oldhamite (CaS): calculated and measured properties

Formation energy
- calculated, r²SCAN: -2.465 eV/atom
- calculated, vdW-DF3-opt2: -2.318 eV/atom
- calculated, rev-vdW-DF2: -2.311 eV/atom
- calculated, revPBE: -2.093 eV/atom
- calculated, PET-OMATPES (a learned potential that was trained on r2SCAN), at its own relaxed structure and not DFT's: -2.436 eV/atom
- calculated, PBE+D3(BJ): -2.356 eV/atom
- calculated, PBEsol: -2.215 eV/atom
- calculated, LDA: -2.302 eV/atom
- calculated, the RPA on formation and cohesion (on r2SCAN's orbitals): -2.45 eV/atom
- calculated, PBE+D3: -2.294 eV/atom
- calculated, vdW-DF-cx: -2.298 eV/atom
- calculated, LAK: -2.448 eV/atom
- calculated, PBE0: -2.351 eV/atom
- calculated, PBE: -2.171 eV/atom
- lab: -482 kJ/mol, or -2.5 eV/atom (formation enthalpy, cubic)
- lab: -474.9 kJ/mol, or -2.461 eV/atom (formation enthalpy, oldhamite, 298 K)

Volume
- calculated, r2SCAN+D3: 22.68 Å³/atom
- calculated, rev-vdW-DF2: 22.7 Å³/atom
- calculated, r²SCAN: 23.16 Å³/atom
- calculated, vdW-DF-cx: 22.47 Å³/atom
- calculated, HSE06: 23.1 Å³/atom
- calculated, PBE0: 23.1 Å³/atom
- calculated, rVV10: 23.13 Å³/atom
- calculated, OFR2: 22.41 Å³/atom
- calculated, PBE+SOC: 23.37 Å³/atom
- calculated, LDA: 21.63 Å³/atom
- calculated, PW91: 23.26 Å³/atom
- calculated, MACE-MPA-0 (machine-learned potential): 23.44 Å³/atom
- calculated, MS2: 23.01 Å³/atom
- calculated, PBE: 23.35 Å³/atom
- lab: 23.03 Å³/atom (diffraction)

Melting point
- calculated, r²SCAN: 2679 K
- calculated, PBEsol: 2484 K
- lab: 2525 °C, or 2798 K (cubic)
- lab: 2600 °C, or 2873 K
- lab: 2450 °C, or 2723 K